DFT results

crystal, symmetry, system, method, remark, result, measured
chromium oxide CrO, P4_2/mmc, +1.6% equibiaxial strain in (001), LDA+U, -, net magnetization 0.00 μB/atom, -
Au2Ag3In3 intermetallic, Pmm2, -, MACE-MPA-0 (machine-learned potential), -, GH 8.34 GPa; VRH-averaged elastic modulus E 24.01 GPa, -
YRu3SnSi, P-6m2, -, r2SCAN, -, net magnetization 0.21 μB/atom, -
CaBGeN, P4/nmm, -, PET-OMAD-S (machine-learned potential), -, atomic volume 13.8 Å3/atom, -
indium aluminum phosphide InAl2P3, Imm2, -, PBEsol, -, E_form -0.45 eV per atom, -
CoSO4, Cmcm, P = 1.5 GPa, PET-OMat-S (machine-learned potential), -, atomic volume 11.3 Å3/atom, CoSO4 (Pnma) at ambient pressure: volume 11.45 Å³/atom (diffraction)
In, I4/mmm, -, WC, -, average DOS within approximately ±0.2 eV of the Fermi level 0.469 states/eV per atom; avg. Fermi velocity vF 14.83 10⁵ m/s, -
ordered Ge1.5Si1.5N4, Imm2, -1% equibiaxial strain in (001), HSE06@PBE, -, calculated band gap 3.29 eV, -
CoSb2Te4, -, "2D sheet, -1.5% in-plane biaxial strain", PBE, -, work function Φ 4.02 eV, -
lutetium indium gallium oxide LuIn2GaO6, P-6m2, -, MACE-MPA-0 (machine-learned potential), -, elastic constant C44 64.64 GPa; ν_VRH 0.337; polycrystalline longitudinal sound velocity 5.633 km s⁻¹; shear sound speed (polycrystalline) 2.791 km s⁻¹; θD from elastic constants 394.9 K, -
L11 NiCu, R-3m, -, PBE, -, average DOS within approximately ±0.2 eV of the Fermi level 0.843 states/eV per atom; avg. Fermi velocity vF 3.528 10⁵ m/s, -
KFeSSe, Cc, +3.6% equibiaxial strain in (001), PBE, not the ground state, net magnetization 0.68 μB/atom, -
barium mercury oxide BaHgO2, R-3m, -, PBE, -, atomic volume 25.0 Å3/atom, BaHgO2 (P6322): volume 20.59 Å³/atom (diffraction)
tetragonal ZrO2, -, under uniaxial strain of +2% in the [100] direction, PET-OMAD-S (machine-learned potential), -, strain energy 3.220 meV/atom; applied uniaxial stress (σ > 0 for tension) 4.698 GPa, -
LiAgCO3, P1, "ordering with P1 symmetry, 67% of pairs unlike", PBEsol, -, crystallographic density Dx 4.054 g/cm^3; nearest-neighbor distance averaged over all atoms 1.538 Å; a-axis length 4.620 Å; unit-cell parameter b 6.848 Å; c lattice constant 9.266 Å, -
indium gallium aluminum arsenide In2GaAl3As6, P3m1, -, PBE, -, atomic volume 25.5 Å3/atom, -
wurtzite InAs, -, -, PBE, doubtful, crystallographic density Dx 5.357 g/cm^3, InAs (F-43m): density 5.67 g/cm³
Ag2NiSn, Pm, -, PBE, doubtful: it includes the strain energy of another functional's geometry, E_form 0.07 eV per atom, -
TaCr5N6, P-6m2, +3% biaxial strain in the (0001) plane, PBE, -, a-axis length 2.828 Å; c lattice constant 15.67 Å; crystallographic density Dx 8.031 g/cm^3; nearest-neighbor distance averaged over all atoms 2.080 Å; minimum first-shell coordination distance d_min of Ta 2.192 Å; maximum first-shell Ta–neighbour separation r_max 2.192 Å, -
palladium niobium sulfide PdNb2S6, -, "2D sheet, +3.6% in-plane biaxial strain", PBE, -, average DOS within approximately ±0.2 eV of the Fermi level 0.118 states/eV per atom; strain energy 25.75 meV/atom; mean in-plane 2D stress (positive = tensile) 3.404 N/m, -
ordered In0.5Sc0.5N, P3m1, "ordering with P3m1 symmetry, 25% of pairs unlike", PBE0, -, calculated band gap 2.90 eV, -
PdPb2 intermetallic, I4/mcm, -, r2SCAN, -, atomic volume 23.7 Å3/atom, volume 22.95 Å³/atom (diffraction)
CdBa2Ca2Pd3O8, P4/mmm, -, MACE-MPA-0 (machine-learned potential), without LO-TO splitting, highest Γ-point phonon frequency 658 cm-1, -
Ti2ZrN3, I4/mmm, on the lattice of Hf2ZrN3, PBEsol, -, nearest-neighbor distance averaged over all atoms 2.144 Å; average of the 6 shortest interatomic distances from the Ti site 2.250 Å, -
GaAl2PAs2, I-4m2, +1% biaxial strain in the (001) plane, PBE0@PBE, -, calculated band gap 2.53 eV, -
tungsten oxide WO3, Pm-3m, "ε_biax = +1.5% in the (001) plane, all other strains zero", PBEsol, -, nearest-neighbor distance averaged over all atoms 1.912 Å; minimum first-shell coordination distance d_min of O 1.898 Å; maximum first-shell O–neighbour separation r_max 1.926 Å, -
Sc2Bi2AsCl, P3m1, on the lattice of Lu2Bi2AsCl, r²SCAN+D3(BJ), -, nearest-neighbor distance averaged over all atoms 2.890 Å; mean radius of the first coordination shell around the scandium site 3.133 Å, -
HfSiC2, P3m1, +2.25% shear strain between [1-100] and [0001], HSE06@PBE, -, calculated band gap 1.85 eV, -
lanthanum yttrium oxide LaYO3, P3m1, +3% equibiaxial strain in (10-10), r2SCAN, doubtful, hole effective mass (harmonic mean over directions) 1.230 m_0, -
potassium sodium gallium oxide KNaGa2O4, P-1, -, r²SCAN+rVV10, doubtful: it includes the strain energy of another functional's geometry, configurational energy (C2/m ordering taken as zero) 2.651 meV/atom, -
ordered Ge0.125Si0.875, Pmm2, -, LDA, -, atomic volume 19.8 Å3/atom, -
RbNaO, P4/nmm, at 3 GPa, WC, -, atomic volume 19.8 Å3/atom, -